With MACE-MPA-0 (machine-learned potential), we obtain for Ga2In4AsSb5 (Pmm2) a shear modulus (Hill average) of 20.02 GPa, a Young's modulus (Hill average) of 52.13 GPa, a Poisson's ratio (Hill average) of 0.302, a Vickers hardness (empirical estimate) of 3.023 GPa, a longitudinal speed of sound in a polycrystal of 3.610 km/s and a transverse speed of sound in a polycrystal of 1.924 km/s.
Calculations on 3R-NbS$_{2}$ with HSEsol yield a density of states within about 0.2 eV of the Fermi level of 0.668 states/eV per atom and a mean Fermi velocity of 3.137 10⁵ m/s.
With GGA-PBEsol, we obtain for RhPtAl$_{2}$ (P4/mmm) an elastic constant C13 of 177.3 GPa, an elastic constant C33 of 266.1 GPa, an elastic constant C44 of 104.5 GPa, a Poisson's ratio (Hill average) of 0.315, a longitudinal speed of sound in a polycrystal of 5.549 km/s and a transverse speed of sound in a polycrystal of 2.886 km/s.
Calculations on Sn$_{4}$Pb$_{2}$STe$_{5}$ (P3m1) (+3% axial strain in the [11$\bar{2}$0] direction) with MACE-MPA-0 (machine-learned potential) yield a volume of 32.9 Å³ per atom.
As measured, unstrained BeS (F-43m) has a band gap of 5.5 eV. Calculations on zincblende BeS (F$\bar{4}$3m) (-1.5% (111) biaxial strain) with HSE yield a theoretical band gap of 3.95 eV.
With LDA, we obtain for InSb (remark: doubtful: it includes the strain energy of another functional's geometry) an energy relative to the C2/m structure of -157.7 meV/atom.
Calculations on Pb$_{4}$SnSe$_{2}$Te$_{3}$ (Imm2) with GAM yield a theoretical band gap of 0.47 eV.
With MACE-MPA-0 (machine-learned potential), we obtain for Pt$_{2}$NiAgAl$_{6}$ (P3m1) a formation energy of -0.63 eV per atom.
With r²SCAN, we obtain for Ca$_{6}$SnSiO$_{2}$ (P4/mmm) (-1.2% (110) biaxial strain) a strain normal to the (110) plane of 0.557 %.
With GGA-PBEsol, we obtain for Lu$_{3}$CuO$_{6}$ (P$\bar{1}$) (-3% axial strain in the [010] direction) an energy relative to the unstrained cell of 10.38 meV/atom and a uniaxial stress, positive in tension of -8.851 GPa.
Calculations on C12H8AuN5O3 (C2, monoclinic) ((001) in-plane biaxial strain of +0.75%) with r2SCAN+D3(BJ) yield a mean electron effective mass of 3.63 electron masses.
Calculations on Au$_{2}$Ag$_{2}$Ga (P4/mbm) (-2% axial strain in the [110] direction) with r²SCAN (remark: doubtful) yield an energy relative to the unstrained cell of 1.502 meV/atom.
With MACE-MPA-0 (machine-learned potential), we obtain for BaIr (Cmcm) an energy relative to the R-3m structure of 28.24 meV/atom.
Calculations on TiGaBr$_{6}$ (R$\bar{3}$) with SevenNet-0 (machine-learned potential) (remark: without LO-TO splitting) yield a highest zone-center phonon frequency of 199 cm⁻¹.
Calculations on GaAlPAs (Pmm2) with HSE yield a theoretical smallest direct gap of 2.154 eV and a median energy of the optical transitions of 5.145 eV.
In the lab, unstrained FeSi2 (Cmce) shows a volume of 12.54 Å³/atom (diffraction). Calculations on FeSi2 (Cmce) (-3% biaxial strain in the (100) plane) with GGA-PBEsol yield a volume of 11.6 Å³ per atom.
Calculations on Zn$_{4}$Pb$_{3}$Se$_{3}$Te$_{4}$ (R3m) with vdW-DF2 (remark: doubtful: it includes the strain energy of another functional's geometry) yield a formation energy of -0.40 eV per atom.
With GGA-PBEsol, we obtain for EuAu$_{3}$Ga (I4mm) a volume of 20.5 Å³ per atom.
Calculations on MnZrO$_{3}$ (R3c) (+0.75% (0001) biaxial strain) with r²SCAN yield a strain normal to the (0001) plane of -0.753 %.
With SevenNet-0 (machine-learned potential), we obtain for Cu$_{2}$CdSiS$_{2}$Te$_{2}$ (C2) (remark: without LO-TO splitting) a highest zone-center phonon frequency of 442 cm⁻¹.
With MACE-MPA-0 (machine-learned potential), we obtain for SnSb$_{2}$O$_{6}$ (C2/c) a volume of 13.6 Å³ per atom.
With r²SCAN, we obtain for AgIn$_{5}$ (I4/mcm) (at p = 3 GPa) a volume of 23.6 Å³ per atom.
Calculations on In$_{4}$GaB$_{2}$N$_{7}$ (Imm2) with HSE yield a theoretical smallest direct gap of 1.312 eV.
With r²SCAN, we obtain for Ca2PbBiO6 (R3) (-1% biaxial strain in the (10-10) plane) a theoretical band gap of 0.00 eV.